First-principles data

| Crystal | Symmetry | System | Theory | Remark | Result | experiment |
|---|---|---|---|---|---|---|
| Ga4NP3 | P-4m2, No. 115 | - | GFN1-xTB (tight binding) | - | atomic volume 20.0 Å^3/atom | - |
| Ge13Si3 | Cm, No. 8 | [010] axis strained uniaxially by -1.5% | PET-OMAD-S (machine-learned potential) | - | atomic volume 22.0 Å^3/atom | - |
| WTi2V2C5 | R3m, No. 160 | - | GFN1-xTB (tight binding) | - | atomic volume 9.1 Å^3/atom | - |
| β-Cr2N | P-31m | - | DFT-PBE | - | atomic volume 9.7 Å^3/atom | volume 9.97 Å³/atom (diffraction) |
| LiAg2Tl | I4/mmm, No. 139 | - | DFT-PBEsol | doubtful: it includes the strain energy of another functional's geometry | heat of formation -0.09 eV per atom | - |
| Mn6IrNiN2 | P4/mmm | - | DFT-r2SCAN | - | heat of formation 0.13 eV per atom | - |
| BaCd4La | F-43m | +1.5% uniaxial strain along [001], other dimensions held | PET-OMAD-S (machine-learned potential) | - | E(ε) − E(0) 1.202 meV atom⁻¹; axial stress under uniaxial loading (tensile positive) 0.942 GPa | - |
| LiHS | Ama2, No. 40 | - | PBEsol+D3(BJ) | doubtful: it includes the strain energy of another functional's geometry | heat of formation -0.85 eV per atom | LiHS (phase not stated): formation enthalpy -60.1 kcal/mol (298 K) |